Calculated properties

AgCu₄Ir (space group P3m1), +2% uniaxial strain along [11-20] by r2SCAN+SOC (remark: doubtful: the average over energy may be far from the value at the Fermi level itself, and can even change the other way) → density of states within about 0.2 eV of the Fermi energy 0.466 states/eV per atom
FeBe₄Ge (space group F4̄3m), on the lattice of Be4FeSi by r2SCAN (remark: doubtful: the gap is so narrow that the bands may be crossed or inverted) → calculated electronic band gap 0.02 eV
AgCNS (space group C2/c), -0.5% biaxial strain in the (100) plane by PBEsol → electron effective mass m* 0.58 mₑ
SbNS₂Cl₆ (space group Immm) by r2SCAN+D4 → hole eff. mass (directional harmonic avg.) 1.706 mₑ
Pd₈Pt₃Fe (space group P2/m) by r2SCAN-L → density of states within about 0.4 eV of the Fermi energy 1.227 states/eV per atom, spin polarization P close to the Fermi level -15.39 %, largest atomic spin magnetic moment 3.323 μ_B
Al₅Ti₃Pt₂ (space group P4/mmm) by r2SCAN → density of states within about 0.2 eV of the Fermi energy 0.413 states/eV per atom
TlPbI2Br (space group Pmmm), at 1.5 GPa by HSE06@PBE → calculated min. direct gap 1.801 eV
CuTiTa (space group P4/nmm) by PBEsol → density of states within about 0.2 eV of the Fermi energy 0.867 states/eV per atom
MnP-type PdGe (space group Pnma) by HSE06 → density of states within about 0.2 eV of the Fermi energy 0.258 states/eV per atom, G_Hill 50.65 GPa, Hill-averaged Young's modulus 135.4 GPa, Poisson's ratio (Hill) 0.337, longitudinal sound velocity vl (polycrystalline) 4.707 km/s, transverse sound velocity vt of the polycrystalline aggregate 2.336 km/s
C₁₄H₁₀Br₂ (space group P2₁/c), at 1 GPa by r2SCAN+D3(BJ) → hole eff. mass (directional harmonic avg.) 4.841 mₑ
Pb₂AgCa (space group P4/nmm) by vdW-DF-cx → formation energy per atom -0.28 eV per atom
Sc2CuAlO5 (space group P3m1) by RPA@r2SCAN → formation energy per atom -2.80 eV per atom
rock-salt CdS (space group Fm-3m) by r2SCAN+SOC → atomic volume 20.3 Å3/atom; vs experiment: CdS (F-43m): volume = 24.81 Å³/atom (diffraction)
HgSn₂PbTe₄ (space group Imma), Imma order with 62% unlike pairs by SOGGA → density of states within about 0.4 eV of the Fermi energy 0.365 states/eV per atom
Ba2IrAl (space group R3m) by LDA → density of states within about 0.2 eV of the Fermi energy 0.919 states/eV per atom, mean carrier speed at the Fermi energy 2.406 10⁵ m/s
CdO (space group Fm-3m), +2% biaxial strain in the (110) plane by MS2 → density of states within about 0.2 eV of the Fermi energy 0.193 states/eV per atom, mean carrier speed at the Fermi energy 2.157 10⁵ m/s, strain energy 6.248 meV/atom, ⟨σ∥⟩ (tension positive) 3.901 GPa
GeTiO₃ (space group P4mm), at 16 GPa by HSE06 → unit cell dimension a 3.689 Å, unit-cell parameter c 3.990 Å, density 5.152 g cm⁻³, average nearest-neighbour interatomic distance 1.880 Å, minimum distance from Ti to its nearest neighbors 1.701 Å, longest Ti–X distance (X = first-shell neighbor) 1.701 Å
NiCo₃Ta₄ (space group Amm2) by PBEsol → density 14.38 g cm⁻³, average nearest-neighbour interatomic distance 2.530 Å, unit cell dimension a 4.158 Å, b-axis lattice constant 2.869 Å, unit-cell parameter c 18.57 Å, average distance from the Ta site to its first coordination shell 2.688 Å
Y₈Te₃Se (space group Amm2) by PBEsol → density 6.360 g cm⁻³, average nearest-neighbour interatomic distance 3.034 Å, unit cell dimension a 6.027 Å, b-axis lattice constant 6.027 Å, unit-cell parameter c 16.86 Å, average distance from the Y site to its first coordination shell 3.086 Å
Sc3SiSe2 (space group C2/c) by r2SCAN → unit cell dimension a 6.753 Å, b-axis lattice constant 11.60 Å, unit-cell parameter c 6.694 Å, density 4.317 g cm⁻³, average nearest-neighbour interatomic distance 2.696 Å, conventional unit-cell parameter β 109.7 degrees
Co₄W₄Ta (space group I4/mmm) by PBEsol → density of states within about 0.2 eV of the Fermi energy 1.324 states/eV per atom
Ba2Cd2As2O (space group I4/mmm) by HSE06 (remark: doubtful) → calculated electronic band gap 0.21 eV
monoclinic NbTe₂ (space group C2/m) by SevenNet-l3i5 (machine-learned potential) → atomic volume 28.6 Å3/atom; vs experiment: volume = 26.20 Å³/atom (diffraction)
In2S3 (space group Cc), -4.5% uniaxial strain along [010], other dimensions held by CAM-B3LYP → calculated electronic band gap 5.42 eV; vs experiment: unstrained In2S3 (β, I41/amd): band gap = 2.0 eV (direct)